With HSE06+D3(BJ), we obtain for a two-dimensional crystal of OsNaOCl4 (#12) (2 layers) a calculated band-gap energy of 0.00 eV.

Calculations on 1T-SnSe2 with HSE06+D3(BJ) yield a calculated widest DOS gap near the Fermi level EF of 1.295 eV and a calculated highest occupied to lowest unoccupied eigenvalue gap of 1.295 eV. As measured, SnSe2 (P-3m1) has a band gap of 1.21 eV (300 K, piezoreflectance).

Calculations on a (10-11)-oriented Al4Cu surface (#166) (4.9 Å film) with DFT (PBEsol) yield an electron work function of 4.30 eV.

Calculations on In5Rh2 (#12) with DFT-LDA (remark: doubtful: it includes the strain energy of another functional's geometry) yield a formation energy per atom of -0.28 eV per atom.